[MS-PBEl] trigonal Pd2ScBaSb2 (space group P-3m1): enthalpy of formation = -1.06 eV/atom
[LDA] epsilon-FeSi (space group P213): absorption edge at α = 10 μm⁻¹ = 0.239 eV
[r²SCAN] monoclinic V3Ca2O8 (space group C2/m), -1.5% equibiaxial strain in (001): atomic volume = 11.7 Å^3/atom
[r²SCAN] orthorhombic Sc2Te3 (space group Fddd), +1% equibiaxial strain in (100): atomic volume = 30.8 Å^3/atom; vs expt.: unstrained Sc2Te3 (Fddd): volume = 29.41 Å³/atom (298 K, diffraction)